Computed values

rocksalt LaN [Fm3̄m, no. 225]
functional: PBE0
theoretical direct gap Eg^dir: 1.42 eV

trirutile CoTa₂O₆
functional: PBEsol
remark: in its own antiferromagnetic order
magnetic moment per atom: 0.00 μB per atom

cubic RbBH₄ [F4̄3m, no. 216]
functional: r2SCAN
enthalpy of formation: -0.45 eV atom⁻¹
experiment: RbBH4 (face-centred cubic, Fm-3m): formation enthalpy = -59 kcal/mol (298 K)

cotunnite-type SnCl2 [Pnma]
functional: HSE06
enthalpy of formation: -1.03 eV atom⁻¹
experiment: formation enthalpy = -325.1 kJ/mol (298 K)

orthorhombic KV₄O₁₀ [Cmcm, no. 63]
functional: PBE+U
enthalpy of formation: -2.40 eV atom⁻¹

tetragonal HfAu [P4/nmm, no. 129]
functional: r2SCAN+D3
cell parameter a: 3.473 Å
c: 6.301 Å
experiment: a = 3.46 Å (TiCu type (B11))

TbInO3 [P63cm]
functional: r2SCANh
remark: 4f levels left out
theoretical direct gap Eg^dir: 3.62 eV

Th2Se5 [Pbcn], on the r2SCAN structure
functional: r2SCANh
theoretical direct gap Eg^dir: 1.46 eV

spinel CdFe₂O₄
functional: RPBE
volume: 12.5 Å3/atom

zircon GdVO₄
functional: PBE
theoretical energy gap: 2.96 eV

cubic CdF₂
functional: SCAN
long-wavelength transverse optical (TO) phonon frequency: 211 cm^-1
experiment: zone-centre TO phonon = 209 cm⁻¹ (fluorite, 298 K)

cubic W [Im3̄m, no. 229]
functional: r2SCAN0
T_Debye: 419 K
experiment: Debye temperature = 310 K (bcc, 298 K)

olivine-type Tm₂ZnS₄
functional: HSE06
remark: 4f levels left out
theoretical direct gap Eg^dir: 3.38 eV
experiment: band gap = 3.6 eV (olivine type)

rhombohedral NaInSe₂ [R3̄m, no. 166]
functional: AM05
cell parameter a: 3.983 Å
c: 21.073 Å
experiment: a = 3.972, c = 20.89 Å (powder, X-ray diffraction)

CsSc(SeO3)2 [Pnma]
functional: rev-vdW-DF2
theoretical direct gap Eg^dir: 4.21 eV
experiment: optical gap = 5.2 eV (298 K, UV-vis diffuse reflectance)

rutile-type CoF₂
functional: r2SCAN+U
spin magnetic moment μS on the cobalt atom: 2.63 μ_B
experiment: ordered moment = 2.57 μB (rutile, powder, for Co, neutron diffraction)

hexagonal Hg₃AsS₄Cl [P6₃mc, no. 186]
functional: HSE06+D3
theoretical energy gap: 2.26 eV
experiment: band gap = 2.41 eV (optical absorption)

zincblende CdS
functional: r2SCAN+D3
modulus of elasticity in shear (isotropic): 16.5 GPa
effective isotropic Young modulus Y: 45.5 GPa
isotropic Poisson's ratio: 0.379
C11: 74.4 GPa
C12: 57.0 GPa
C13: 57.0 GPa
experiment: CdS (hexagonal, P63mc): shear modulus = 15 GPa (293 K, polycrystal average from single-crystal data), Young's modulus = 42 GPa (293 K, polycrystal average from single-crystal data), Poisson's ratio = 0.38 (polycrystal, 293 K)

orthorhombic SbSBr [Pnma, no. 62], on the r2SCAN+rVV10 structure
functional: B3LYP
remark: it relaxed far from the starting structure
theoretical direct gap Eg^dir: 3.00 eV
experiment: optical gap = 2.2 eV (approximate, light absorption)

orthorhombic Ba₂BiInS₅ [Cmc2₁, no. 36], on the r2SCAN+rVV10 structure
functional: G0W0@r2SCAN
theoretical direct gap Eg^dir: 3.08 eV

A7 Sb
functional: r2SCAN
volume: 31.6 Å3/atom
experiment: volume = 30.20 Å³/atom (diffraction)

1T-FeI₂
functional: r2SCAN+D3
remark: D3 may have made this false; in its own antiferromagnetic order
magnetic moment per atom: 0.00 μB per atom

Sr4V2O4(Se2O5)(SeO3)4 [Fdd2]
functional: vdW-DF-cx
theoretical energy gap: 2.67 eV
experiment: band gap = 2.66 eV (powder, UV-vis diffuse reflectance)

pseudowollastonite-type SrSiO₃
functional: r2SCAN0
enthalpy of formation: -3.32 eV atom⁻¹
experiment: formation enthalpy = -1633.9 kJ/mol, or -3.3868 eV/atom (298 K)

NbIr [P4/mmm]
functional: SCAN
cell parameter a: 2.848 Å
c: 3.847 Å
experiment: a = 2.85, c = 3.861 Å (diffraction)

demicheleite-(Br) (BiSBr) [Pnma]
functional: optB86b-vdW
volume: 27.3 Å3/atom
experiment: volume = 26.00 Å³/atom (diffraction)

Y3Fe5O12 [Ia-3d]
functional: PBE0
modulus of elasticity in shear (isotropic): 79.0 GPa
effective isotropic Young modulus Y: 204 GPa
isotropic Poisson's ratio: 0.294
C11: 271 GPa
C12: 112 GPa
C13: 112 GPa
experiment: shear modulus = 78.1 GPa (garnet, 296 K, Hill average of single-crystal stiffnesses), Young's modulus = 200.5 GPa (polycrystal, 295 K), Poisson's ratio = 0.29, C11 = 269 GPa (single crystal), C12 = 110.6 GPa (298 K, ultrasonic velocities)

ZnTa2O6 [P42/mnm]
functional: r2SCANh
remark: of the electrons alone, at long wavelengths
index of refraction: 2.19
Δn: 0.0795

cubic La₃S₄ [I4̄3d, no. 220]
functional: r2SCAN
enthalpy of formation: -2.47 eV atom⁻¹
experiment: formation enthalpy = -401 kcal/mol (298 K)

orthorhombic NaSc(SeO₃)₂ [Pnma, no. 62], on the r2SCAN structure
functional: HSE06 with spin-orbit coupling
theoretical energy gap: 5.37 eV
experiment: optical gap = 5.5 eV (298 K, UV-vis diffuse reflectance)

antifluorite K₂S
functional: vdW-DF3-opt2
enthalpy of formation: -1.16 eV atom⁻¹
experiment: formation enthalpy = -91 kcal/mol (298 K)

cubic Laves phase HoRh₂
functional: r2SCAN+rVV10
cell parameter a: 7.431 Å
experiment: a = 7.426 Å (C15 Cu2Mg type)